First-principles data

Task: estimate the MACE-MPA-0 (machine-learned potential) result for Mn2CoAl in F-43m.
Answer: volume per atom 12 Å3/atom

Q: What does MEAM (force field) give for Co5Al in P-62m (at a pressure of 2 GPa)?
A: The volume per atom is 11 Å3/atom.

Task: estimate the r2SCAN result for ZrCoSi in Pnma.
Answer: volume per atom 15 Å3/atom

Q: What does HSE06 give for BaNbP2 in R-3m?
A: The volume per atom is 22 Å3/atom.

Q: What does r2SCAN give for CsKIn2F6 in R3 (biaxially strained by +1.6% in the (10-10) plane)?
A: The volume per atom is 20 Å3/atom.

Task: estimate the PBEsol result for Ta5Cr4 in I4/mmm.
Answer: volume per atom 15 Å3/atom

Task: estimate the PET-OMAD-S (machine-learned potential) result for W2Ir4CuNi in P4/nmm (biaxially strained by +1.5% in the (001) plane).
Answer: volume per atom 14 Å3/atom

Task: estimate the MACE-MPA-0 (machine-learned potential) result for o-MAX TiMo2AlC2.
Answer: volume per atom 12 Å3/atom

Task: estimate the PET-MAD-S 1.6 (machine-learned potential) result for L12 TiAl3 in Pm-3m (-1% uniaxial deformation along [110]).
Answer: volume per atom 15 Å3/atom

Task: estimate the rev-vdW-DF2 result for Ge3Bi2Se3Te3 in R3m.
Answer: volume per atom 28 Å3/atom

Q: What does MACE-MPA-0 (machine-learned potential) give for Ge2SnSiO8 in Pmmm (+2% uniaxial deformation along [001])?
A: The volume per atom is 10 Å3/atom.

Q: What does PBEsol give for EuPd3B in Pm-3m?
A: The volume per atom is 16 Å3/atom.
As measured, EuPd3B (Pm-3m) has a volume of 14.78 Å³/atom (diffraction).